Simulation summary

At the PBE+D3(BJ) level, bismuth at the titanium position in Hf$_{2}$TiS$_{6}$ [P$\bar{1}$, No. 2] (1 out of 4) shows a lattice constant a of 3.600 Å, a lattice constant b of 5.633 Å, a lattice constant c of 9.440 Å, a mean distance from the doped site to its 6 nearest neighbours of 2.738 Å and a change in volume per atom of 2.368 %.
At the PW91 level, CaAg$_{3}$ [Pm$\bar{3}$m, No. 221] shows a calculated band gap of 0.00 eV.
According to MEAM (force field), MnFeNi2 [Pmmm] has a volume of 11.6 Å³ per atom.
According to MACE-MPA-0 (machine-learned potential), Fe$_{2}$Co$_{2}$PdPtMnNi [R3m, No. 160] has an elastic constant C44 of 53.91 GPa, a highest zone-centre vibration of the computed cell of 246.8 cm⁻¹ and an energy of mixing from Fe2Co2PdPtNi2 and Fe2Co2PdPtMn2 in the R3m structure of 3.179 meV/atom.
According to PBEsol, Mg2Cr2P2BrCl [Cmm2] has a density of 2.944 g/cm³, a mean distance to the nearest neighbour of 2.424 Å, a mean distance from Br to its 4 nearest neighbours of 2.659 Å and a mean distance from Cl to its 4 nearest neighbours of 2.543 Å.
According to PBEsol+D3(BJ), Cd3ZnSe4 [Cm] has a calculated band gap of 0.77 eV.
According to revTPSS, silicon at the gallium position in GaAlN$_{2}$ [Pmc2$_{1}$, No. 26] (1 out of 8) (remark: doubtful: it includes the strain energy of another functional's geometry) has a substitution energy of 0.58 eV.
At the r2SCAN level, the α-quartz BeF$_{2}$ (0001) surface [P3$_{1}$21, No. 152] (film thickness 7.0 Å) shows a calculated band gap of 8.05 eV.
At the LDA level, the (10-10) surface of wurtzite GaP [P63mc] (6.6 Å film) shows a surface energy of 0.84 J/m². In the lab, GaP (F-43m) shows a surface energy of 2.6 J/m² (single crystal, (100) face, indentation bend fracture).
At the PBEsol level, hafnium at the yttrium position in CaCu5-type YNi$_{5}$ (1 out of 6) shows a lattice constant a of 4.781 Å, a lattice constant c of 3.900 Å, a mean distance from the doped site to its 18 nearest neighbours of 2.935 Å and a change in volume per atom of -1.042 %.
According to rev-vdW-DF2, WN [P6$_{3}$mc, No. 186] has a density of states within about 0.4 eV of the Fermi level of 0.681 states/eV per atom.
According to PET-MAD-S 1.6 (machine-learned potential), Fe2SiP [Pmc21] has a volume of 11.0 Å³ per atom.
At the WC level, arsenic at the selenium position in WMo$_{3}$Se$_{2}$Te$_{6}$ [Imm2, No. 44] (1 out of 4) (remark: doubtful: it includes the strain energy of another functional's geometry) shows a substitution energy of 1.27 eV.
At the PBE level, Ba$_{4}$SeS$_{3}$ [Pm$\bar{3}$m, No. 221] shows a hole mass (harmonic mean over directions) of 0.550 m_e, a shear modulus (Hill average) of 23.54 GPa, a Young's modulus (Hill average) of 59.08 GPa, a highest zone-centre vibration of the computed cell of 157.0 cm⁻¹, an energy of mixing from BaS and BaSe in the Fm-3m structure of 9.693 meV/atom and a Poisson's ratio (Hill average) of 0.255.
At the r2SCAN level, Ta$_{3}$Nb$_{2}$Si$_{4}$C [Imm2, No. 44] (remark: doubtful: it includes the strain energy of another functional's geometry) shows an energy of mixing from Ta3Nb2C5 and Ta3Nb2Si5 in the Immm structure of 124.4 meV/atom.
At the r2SCAN level, a (110) film of ScAu2In (about 7 Å thick, with Pd for the outermost Au) shows a work function of 4.00 eV.
According to PBE, a neutral vacant lithium site in NaLiNb$_{2}$O$_{6}$ [R3, No. 146] (40-site supercell, all Δμ = 0 relative to the elemental phases) has a defect formation energy of 4.77 eV.
According to MACE-MPA-0 (machine-learned potential), TiFeCo$_{2}$ [Fm$\bar{3}$m, No. 225] has a bulk modulus of 178 GPa.
At the MACE-MPA-0 (machine-learned potential) level, the Cu$_{3}$In$_{2}$AlO$_{6}$ (1 0 0) surface [C2/m, No. 12] (film thickness 7.0 Å) shows a surface energy of 1.59 J/m².
At the PBE0 level, Al$_{2}$SbAs [P$\bar{4}$m2, No. 115] (remark: doubtful: it includes the strain energy of another functional's geometry) shows an energy of mixing from AlAs and AlSb in the F-43m structure of 37.95 meV/atom.
According to optB86b-vdW, the CaC2-type BaO$_{2}$ (0 0 1) surface (film thickness 16.9 Å) (remark: doubtful: it includes the strain energy of another functional's geometry) has a surface energy of 0.47 J/m².
According to WC, the Ni$_{3}$Cu$_{2}$Al$_{5}$ (1 1 0) surface [P4/mmm, No. 123] (film thickness 8.3 Å) has a work function of 4.58 eV.
According to LDA, a sheet of InGaSeTe [Cm] (2 layers) has a cleavage energy of 0.19 J/m².
According to PBEsol, a neutral vacant zirconium site (next to 4 C and 2 N) in Zr$_{4}$C$_{3}$N [Pm$\bar{3}$m, No. 221] (32 atoms/cell) has a mean outward shift of the defect site's first shell of neighbours of 0.107 Å and a largest shift of a host atom of 0.128 Å.
At the PBE level, Be$_{4}$SeS$_{3}$ [P$\bar{4}$3m, No. 215] shows a highest zone-centre vibration of the computed cell of 647.2 cm⁻¹ and an energy of mixing from BeSe and BeS in the F-43m structure of 12.64 meV/atom.
According to PBEsol, CoNiGeSi [Pmm2, No. 25] has an energy of formation of -0.37 eV per atom.
At the PBEsol level, LiBO2 [P21/c] shows a lattice constant a of 5.847 Å, a lattice constant b of 4.368 Å and a lattice constant c of 6.405 Å. When it is measured, a = 5.853, b = 4.346 Å (monoclinic, infinite BO2 chains, single crystal, P2_1/c setting, single-crystal XRD, on the paper's own axes).
At the PBE+D3(BJ) level, a 2D slab of ZrSnS$_{4}$ [P2/m, No. 10] (2-layer) (remark: doubtful: the gap is so narrow that the bands may be inverted) shows a hole mass (harmonic mean over directions) of 0.329 m_e.
According to PBEsol, Ti$_{3}$PtSi$_{4}$ [Pm, No. 6] has a lattice constant a of 4.924 Å, a lattice constant b of 3.716 Å and a lattice constant c of 6.329 Å.
According to PBEsol, TiNbCN [R3m, No. 160] has a density of states within about 0.2 eV of the Fermi level of 0.340 states/eV per atom.
According to PBE, the (11-20) surface of TiWC [P3m1] (7.5 Å film) has a work function of 3.65 eV.
At the RPBE level, the hexagonal-diamond Ge (11$\bar{2}$0) surface [P6$_{3}$/mmc, No. 194] (H-passivated thin film, t = 4.1 Å) shows a calculated band gap of 2.84 eV.